Calculated properties

GGA-PBEsol run on HfZrCN [R3m], O substituting for N, 1 in 7 finished: lattice constant a = 3.237 Å, lattice constant c = 15.94 Å, mean distance from the doped site to its 6 nearest neighbours = 2.350 Å, change in volume per atom = 0.103 %
r²SCAN run on Ga4PN3 [P-43m], Se substituting for N, 1 in 12 finished: lattice constant a = 4.820 Å, mean distance from the doped site to its 4 nearest neighbours = 2.441 Å, change in volume per atom = 4.727 %
GGA-PBEsol run on In3As2Sb [P3m1] finished: lattice constant a = 4.410 Å, lattice constant c = 10.81 Å
r²SCAN run on HfTiN2 [P4/nmm], C substituting for N (next to 5 Hf and 1 Ti), 6.25% C finished: lattice constant a = 3.120 Å, lattice constant c = 8.807 Å, mean distance from the doped site to its 6 nearest neighbours = 2.212 Å, change in volume per atom = 0.468 %
GGA-PBE run on MoRe [R-3m] finished: lattice constant a = 2.794 Å, lattice constant c = 13.72 Å, density = 15.16 g/cm³, mean distance to the nearest neighbour = 2.794 Å, shortest distance between two atoms = 2.794 Å
r²SCAN run on Sc2InAlN4 [I-4m2], Cd dopant on a Sc site (site 1 of 2), 1-in-8 replacement finished: lattice constant a = 4.497 Å, lattice constant c = 8.861 Å, mean distance from the doped site to its 6 nearest neighbours = 2.379 Å, change in volume per atom = 0.865 %
r²SCAN run on TaN [P63/mmc] finished: lattice constant a = 2.952 Å, lattice constant c = 5.645 Å; vs expt.: a = 3.048, c = 4.918 Å (diffraction)
GGA-PBE run on In3Ga3As5Sb [Cm], Si dopant on an As site (site 2 of 5), 1-in-15 replacement finished: lattice constant a = 14.13 Å, lattice constant b = 4.209 Å, lattice constant c = 12.29 Å, mean distance from the doped site to its 4 nearest neighbours = 2.497 Å, change in volume per atom = -0.397 %
GGA-PBEsol run on K3LiGe4 [Pnma] finished: lattice constant a = 7.635 Å, lattice constant b = 9.748 Å, lattice constant c = 12.33 Å
GGA-PBEsol run on MnPd2 [Pnma], Co dopant on a Mn site, 1-in-8 replacement finished: lattice constant a = 5.390 Å, lattice constant b = 3.908 Å, lattice constant c = 8.033 Å, mean distance from the doped site to its 12 nearest neighbours = 2.696 Å, change in volume per atom = -0.789 %
GGA-PBE run on FeCoPtNi [Pmmm], Au dopant on a Pt site, doped with 25% gold and biaxially strained by -1% in the (001) plane (tetragonal {001}) finished: lattice constant a = 3.606 Å, lattice constant b = 3.627 Å, lattice constant c = 3.806 Å, mean distance from the doped site to its 12 nearest neighbours = 2.621 Å, change in volume per atom = 0.865 %
GGA-PBE run on IrCoSi4 [P4/mmm] finished: lattice constant a = 3.843 Å, lattice constant c = 5.756 Å, density = 7.100 g/cm³, mean distance to the nearest neighbour = 2.352 Å, shortest distance between two atoms = 2.327 Å
r²SCAN run on NbPt2Si3 [Pmc21] finished: lattice constant a = 3.556 Å, lattice constant b = 9.363 Å, lattice constant c = 5.515 Å
r²SCAN run on WMo [C2/m], Mn dopant on a W site (next to 4 Mo and 4 W), 1-in-12 replacement finished: lattice constant a = 9.962 Å, lattice constant b = 3.154 Å, lattice constant c = 8.921 Å, mean distance from the doped site to its 8 nearest neighbours = 2.739 Å, change in volume per atom = -0.612 %
LDA run on GaP [R-3m] finished: lattice constant a = 3.799 Å, lattice constant c = 18.92 Å
GGA-PBE run on LaHg2 [P6/mmm], Ca dopant on a La site, doped at 1 in 12, biaxially strained by -3% in the (0001) plane finished: lattice constant a = 4.933 Å, lattice constant c = 3.785 Å, mean distance from the doped site to its 14 nearest neighbours = 3.484 Å, change in volume per atom = 0.084 %
GGA-PBEsol run on GdPt3 [Pm-3m] finished: lattice constant a = 4.081 Å, density = 18.15 g/cm³, mean distance to the nearest neighbour = 2.885 Å, shortest distance between two atoms = 2.885 Å; vs expt.: a = 4.091 Å (diffraction)
GGA-PBEsol run on W2C [Pbcn] finished: lattice constant a = 4.715 Å, lattice constant b = 6.045 Å, lattice constant c = 5.184 Å, density = 17.07 g/cm³, mean distance to the nearest neighbour = 2.098 Å, shortest distance between two atoms = 2.098 Å; vs expt.: a = 4.719, b = 6.017, c = 5.181 Å (single crystal, single-crystal X-ray diffraction, on the paper's own axes); W2C (phase not stated): density 17.15 g/cm³ (given as specific gravity)
GGA-PBEsol run on MgBi [P-6m2], Au dopant on a Bi site, doped at 1 in 18, biaxially strained by +1% in the (0001) plane finished: lattice constant a = 3.683 Å, lattice constant c = 4.521 Å, mean distance from the doped site to its 6 nearest neighbours = 2.810 Å, change in volume per atom = -0.796 %
GGA-PBE run on CsCl-type RhAl, Fe dopant on a Rh site, 1-in-16 replacement finished: lattice constant a = 2.994 Å, mean distance from the doped site to its 8 nearest neighbours = 2.537 Å, change in volume per atom = -0.813 %
GGA-PBE run on ZrSi2 [Fddd], Ga dopant on a Si site, 1-in-24 replacement finished: lattice constant a = 5.119 Å, lattice constant b = 8.707 Å, lattice constant c = 9.019 Å, mean distance from the doped site to its 14 nearest neighbours = 2.996 Å, change in volume per atom = 0.603 %
GGA-PBEsol run on Ta2O5 [Pmmn] finished: lattice constant a = 3.838 Å, lattice constant b = 12.99 Å, lattice constant c = 3.869 Å
LDA run on In2Ga2AlAs5 [Cm] finished: lattice constant a = 13.54 Å, lattice constant b = 4.086 Å, lattice constant c = 10.03 Å, density = 5.295 g/cm³, mean distance to the nearest neighbour = 2.470 Å, β of the conventional cell = 119.4 °
GGA-PBE run on ZnHgS2 [Cm] finished: lattice constant a = 6.987 Å, lattice constant b = 12.12 Å, lattice constant c = 6.610 Å
GGA-PBE run on Pb3ZrTi2O9 [P4mm] finished: lattice constant a = 3.924 Å, lattice constant c = 14.00 Å
GGA-PBEsol run on CuFe5Se6 [P-3m1] finished: lattice constant a = 3.661 Å, lattice constant c = 15.08 Å
LDA run on 24R-SiC finished: lattice constant a = 3.067 Å, lattice constant c = 60.18 Å; vs expt.: a = 3.08, c = 68 Å (27R)
PBE+D3(BJ) run on W2S3Se [P3m1], N dopant on a S site (site 3 of 3), 1-in-12 replacement finished: lattice constant a = 3.174 Å, lattice constant c = 12.20 Å, mean distance from the doped site to its 3 nearest neighbours = 2.017 Å, change in volume per atom = -1.402 %
GGA-PBEsol run on FePd [P63/mmc] finished: lattice constant a = 2.683 Å, lattice constant c = 8.503 Å
PBE+D3(BJ) run on rhombohedral Sb2Se3 finished: lattice constant a = 4.025 Å, lattice constant c = 28.05 Å, density = 6.084 g/cm³, mean distance to the nearest neighbour = 2.836 Å, mean spacing of the layers = 9.348 Å; vs expt.: Sb2Se3 (R-3m): a = 4.02 Å (film, 15 nm, RHEED); Sb2Se3 (antimonselite, Pnma): density 5.88 g/cm³
GGA-PBEsol run on AgGaTe2 [I-42d] finished: lattice constant a = 6.262 Å, lattice constant c = 12.14 Å, density = 6.038 g/cm³, mean distance to the nearest neighbour = 2.662 Å, mean distance from Ag to its 4 nearest neighbours = 2.731 Å; vs expt.: a = 6.301, c = 11.96 Å (chalcopyrite, 298 K), density 6.05 g/cm³ (chalcopyrite, X-ray)
GGA-PBE run on TiCoNiAl [P4mm] finished: lattice constant a = 2.986 Å, lattice constant c = 5.730 Å, density = 6.256 g/cm³, mean distance to the nearest neighbour = 2.530 Å, shortest distance between two atoms = 2.518 Å